DFT results

MACE-MPA-0 (machine-learned potential) predicts that monoclinic Co4Ni (space group C2/m) has a G_H of 111.2 GPa, a VRH Young's modulus of 283.8 GPa, a Hill-averaged Poisson ratio of 0.276, a speed of sound (longitudinal, polycrystalline) of 6.341 km/s, a speed of sound (shear waves, polycrystal) of 3.526 km/s and a θ_D^el of 526.7 K. MACE-MPA-0 (machine-learned potential) predicts that tetragonal BaMn2PAs (space group I4mm) has a G_H of 45.57 GPa, a VRH Young's modulus of 114.9 GPa, an elastic stiffness c11 of 131.7 GPa, an elastic stiffness c12 of 48.57 GPa, an elastic stiffness c13 of 58.58 GPa and an elastic stiffness c33 of 125.2 GPa. PET-OMAD-S+D3(BJ) (machine-learned potential) predicts that orthorhombic CdNb2O6 (space group Amm2) has a G_H of 9.32 GPa, a VRH Young's modulus of 26.49 GPa, a maximum zone-centre vibrational frequency of the computational cell of 957.5 cm^-1, a Hill-averaged Poisson ratio of 0.421, a speed of sound (longitudinal, polycrystalline) of 4.210 km/s and a speed of sound (shear waves, polycrystal) of 1.558 km/s. PET-OMat-S (machine-learned potential) predicts that orthorhombic Co2IrCu3Al3 (space group Fmm2) has a G_H of 69.45 GPa, a VRH Young's modulus of 182.1 GPa, a maximum zone-centre vibrational frequency of the computational cell of 379.1 cm^-1, a mixing enthalpy with respect to I4mm CoCuAl and I4mm IrCuAl of 1.486 meV atom⁻¹, a Hill-averaged Poisson ratio of 0.311 and a speed of sound (longitudinal, polycrystalline) of 5.430 km/s. Measurements on ZnO (P63mc) find a shear modulus of 44.3 GPa, a Young's modulus of 125 GPa (polycrystal, 298 K), a C11 of 209.7 GPa (single crystal, 300 K), a C12 of 121.1 GPa (single crystal), a C13 of 104.2 GPa (wurtzite) and a C33 of 210.9 GPa (single crystal). CHGNet 0.3.0 (machine-learned potential) gives wurtzite ZnO (space group P63mc) a G_H of 32.31 GPa, a VRH Young's modulus of 89.03 GPa, an elastic stiffness c11 of 167.2 GPa, an elastic stiffness c12 of 107.5 GPa, an elastic stiffness c13 of 91.77 GPa and an elastic stiffness c33 of 177.2 GPa. SevenNet-0 (machine-learned potential) gives orthorhombic SrNb2O6 (space group Pbam) a G_H of 45.46 GPa, a VRH Young's modulus of 117.8 GPa, a maximum zone-centre vibrational frequency of the computational cell of 855.1 cm^-1, a Hill-averaged Poisson ratio of 0.295, a speed of sound (longitudinal, polycrystalline) of 5.664 km/s and a speed of sound (shear waves, polycrystal) of 3.055 km/s. PET-OMAD-S (machine-learned potential) predicts that K2SCl6 (space group C2/m) has a G_H of 10.11 GPa, a VRH Young's modulus of 25.00 GPa, a Hill-averaged Poisson ratio of 0.236, a speed of sound (longitudinal, polycrystalline) of 3.496 km/s, a speed of sound (shear waves, polycrystal) of 2.055 km/s and a θ_D^el of 232.3 K. MACE-MPA-0 (machine-learned potential) gives orthorhombic Hf3Zr4Sc5Co2Bi4 (space group Amm2) a G_H of 44.41 GPa, a VRH Young's modulus of 114.6 GPa, a maximum zone-centre vibrational frequency of the computational cell of 229.3 cm^-1, a mixing enthalpy with respect to Amm2 Hf4Zr2CoBi2 and Amm2 Zr2Sc4CoBi2 of 45.56 meV atom⁻¹, a Hill-averaged Poisson ratio of 0.290 and a speed of sound (longitudinal, polycrystalline) of 4.150 km/s. PET-OMAD-S+D3(BJ) (machine-learned potential) predicts that triclinic SbTeS (space group P-1) has a G_H of 17.44 GPa, a VRH Young's modulus of 45.73 GPa, a Hill-averaged Poisson ratio of 0.311, a speed of sound (longitudinal, polycrystalline) of 3.210 km/s, a speed of sound (shear waves, polycrystal) of 1.681 km/s and a θ_D^el of 190.9 K. SevenNet-l3i5 (machine-learned potential) gives Nb2W4C3N3 (space group P3m1) a G_H of 109.8 GPa, a VRH Young's modulus of 296.8 GPa, an elastic stiffness c11 of 468.2 GPa, an elastic stiffness c12 of 239.0 GPa, an elastic stiffness c13 of 255.1 GPa and an elastic stiffness c33 of 588.1 GPa. PET-OMAD-S (machine-learned potential) gives orthorhombic TiWB2 (space group Pmc21) a G_H of 194.7 GPa, a VRH Young's modulus of 468.4 GPa, a Hill-averaged Poisson ratio of 0.203, a speed of sound (longitudinal, polycrystalline) of 7.100 km/s, a speed of sound (shear waves, polycrystal) of 4.335 km/s and a θ_D^el of 658.3 K. As measured, CdSnO3 (perovskite structure, Pnma) has a longitudinal speed of sound of 6.33 km/s (polycrystal) and a transverse speed of sound of 3.38 km/s (polycrystal). MACE-MPA-0 (machine-learned potential) gives CdSnO3 (space group P21/m) a G_H of 27.65 GPa, a VRH Young's modulus of 75.67 GPa, a Hill-averaged Poisson ratio of 0.368, a speed of sound (longitudinal, polycrystalline) of 4.729 km/s, a speed of sound (shear waves, polycrystal) of 2.159 km/s and a θ_D^el of 289.8 K.